DFT results

[GFN1-xTB (tight binding)] TaSi3Ge4 (space group P-4m2): volume = 23 Å^3/atom
[PBE+U] Eu2Ca2Li5As5 (space group Cmcm): volume = 22 Å^3/atom
[WC] Sn2Ge5S7 (space group C2/m): volume = 21 Å^3/atom
[DFT (LDA)] CdI2-type hafnium disulfide, +1% biaxial strain in the (0001) plane: volume = 21 Å^3/atom
[DFT-PBE] AlCdHf4C2 (space group P-6m2): volume = 17 Å^3/atom
[DFT-PBEsol] cadmium sulfide (space group P6_3mc): volume = 25 Å^3/atom [observed: CdS (F-43m): volume = 24.81 Å³/atom (diffraction)]
[DFT-r2SCAN] half-Heusler TaFeSb (space group F-43m): volume = 17 Å^3/atom
[rigid-ion Morse (force field)] zinc metasilicate (space group Cm), -2% uniaxial strain along [001]: volume = 10 Å^3/atom [observed: unstrained ZnSiO3 (C2/c): volume = 11.05 Å³/atom (diffraction)]
[PBE+D3(BJ)] Al2YN3 (space group P-3m1): volume = 12 Å^3/atom
[rigid-ion Morse (force field)] titanium orthosilicate (space group F-43m), at 4 GPa: volume = 19 Å^3/atom
[DFT-PBEsol] gamma-Nb4N3 (space group I4/mmm), +2% biaxial strain in the (100) plane: volume = 12 Å^3/atom
[DFT-PBE] Ga4In3As3Sb4 (space group R3m): volume = 30 Å^3/atom
[DFT-r2SCAN] potassium bromide (space group Pm-3m): volume = 31 Å^3/atom [observed: KBr (Fm-3m): volume = 35.69 Å³/atom (diffraction)]
[MACE-MPA-0 (machine-learned potential)] Cd5SeTe4 (space group R3m): volume = 35 Å^3/atom
[PET-MAD-S 1.6 (machine-learned potential)] Cd3SeTe2 (space group P-3m1), at 3 GPa: volume = 25 Å^3/atom
[DFT-PBEsol] HfWCo (space group Fmmm), +1.5% biaxial strain in the (100) plane: volume = 15 Å^3/atom